Simulation summary

[rev-vdW-DF2] trigonal O₅Pb₂Sb₂ (space group P3̄m1, #164): formation energy = -1.06 eV/atom
[HSE06 hybrid DFT] Ga4P3Sb (space group Amm2), on the lattice of Ga4P3As: computed smallest direct gap = 1.114 eV
[PET-OMat-S (machine-learned potential)] SiSn (space group R-3m), +2% biaxial strain in the (11-20) plane: energy relative to the unstrained cell = 8.019 meV/atom, mean in-plane stress, positive in tension = 2.208 GPa
[DFT (PBEsol)] tetragonal AgLaOSe (space group I4₁md, #109), at a pressure of 2 GPa: lattice constant a = 4.675 Å, lattice constant c = 13.95 Å, density = 7.444 g/cm³, mean distance to the nearest neighbour = 2.351 Å, shortest distance from La to its first shell of neighbours = 2.279 Å, longest distance from La to its first shell of neighbours = 2.279 Å
[DFT (PBE)] rhombohedral CoNiO₃ (space group R3̄, #148), -4.5% equibiaxial strain in (0001): density of states within about 0.2 eV of the Fermi level = 0.404 states/eV per atom, spin polarisation near the Fermi level = 95.00 %, largest spin moment on one atom = 0.803 μB
[DFT (PBE)] alpha-Al2S3 (space group P61): lattice constant a = 6.625 Å, lattice constant c = 17.32 Å, density = 2.272 g/cm³, mean distance to the nearest neighbour = 2.267 Å, shortest distance from S to its first shell of neighbours = 2.244 Å, longest distance from S to its first shell of neighbours = 2.503 Å [expt.: a = 6.423, c = 17.83 Å (single crystal, X-ray diffraction), density = 2.32 g/cm³ (single crystal)]
[DFT-LDA] trigonal Ag₂Al₃Co (space group P3m1, #156), spin-paired calculation: density of states within about 0.4 eV of the Fermi level = 0.597 states/eV per atom
[PET-MAD-S 1.6 (machine-learned potential)] hexagonal ZnSe (zinc selenide) (space group P6₃/mmc, #194) (remark: doubtful: it includes the strain energy of another functional's geometry): formation energy = -0.53 eV/atom [expt.: ZnSe (F-43m): formation enthalpy = -163 kJ/mol, or -0.846 eV/atom]
[DFT-LDA] orthorhombic ordered Sn₀.₅Ge₀.₂₅Si₀.₂₅ (space group Pmm2, #25), +2% equibiaxial strain in (001): lattice constant a = 4.277 Å, lattice constant b = 4.338 Å, lattice constant c = 5.922 Å, density = 5.110 g/cm³, mean distance to the nearest neighbour = 2.550 Å, shortest distance from Si to its first shell of neighbours = 2.484 Å
[r2SCAN meta-GGA] rhombohedral ordered RuGe₀.₂Si₀.₈ (space group R3̄m, #166), sheared by +2.4% between the [11̄00] and [112̄0] axes: density of states within about 0.2 eV of the Fermi level = 0.138 states/eV per atom, energy relative to the unstrained cell = 2.466 meV/atom, shear stress = 2.653 GPa
[DFT-LDA] hexagonal AlC₆HfTa₈ (space group P6̄m2, #187): density of states within about 0.4 eV of the Fermi level = 0.396 states/eV per atom
[rev-vdW-DF2] trigonal ordered WVSe₁.₅Te₂.₅ (space group P3m1, #156), fixed W₂Mo₂Se₃Te₅ cell: computed band gap = 0.00 eV
[r2SCAN+SOC] TiS2, sheet (remark: without LO-TO splitting): highest zone-center phonon = 392 cm-1
[DFT (PBEsol)] zinc blende cadmium telluride, sheared by +4.5% between the [110] and [001] axes: computed smallest direct gap = 0.529 eV [expt.: unstrained CdTe (zincblende, F-43m): band gap = 1.56 eV (300 K)]
[MACE-MPA-0 (machine-learned potential)] MgMn6Sn6 (space group P6/mmm), -1.5% biaxial strain in the (0001) plane: energy relative to the unstrained cell = 4.307 meV/atom, mean in-plane stress, positive in tension = -2.623 GPa
[HSE03] S₄SnTi, free-standing 2D crystal: computed band gap = 0.58 eV
[DFT (PBEsol)] tetragonal ordered Hf₀.₂₅Zr₀.₅Ti₀.₂₅O₂ (space group P4̄2m, #111) (remark: doubtful): electron effective mass = 2.09 m_e
[DFT (PBE)] orthorhombic AlGaInN₃ (space group Imm2, #44): electron effective mass = 0.14 m_e
[rev-vdW-DF2] hexagonal GeSe (germanium selenide) (space group P6₃/mmc, #194): volume = 22.9 Å³/atom [expt.: GeSe (Pnma): volume = 22.91 Å³/atom (diffraction)]
[DFT (PBEsol)] hexagonal RbCdCl₃ (rubidium cadmium chloride) (space group P6₃mc, #186), fixed RbCdBr₃ cell (remark: doubtful: the cells may differ in a second way, such as a distortion that only some of them made, so their differences needn't come from the stated change): electron effective mass = 0.44 m_e
[r2SCAN meta-GGA] hexagonal AuLi (space group P6₃/mmc, #194): volume = 18.3 Å³/atom
[HSEsol] tetragonal HfO₉Sr₃Ti₂ (space group P4/mmm, #123), at a pressure of 5 GPa: computed smallest direct gap = 3.599 eV
[GFN1-xTB (tight binding)] fluorite-type nickel disilicide (remark: without LO-TO splitting): highest zone-center phonon = 185 cm-1
[PET-OMAD-S (machine-learned potential)] LiAgIn2S4 (space group I-4): elastic constant C44 = 24.40 GPa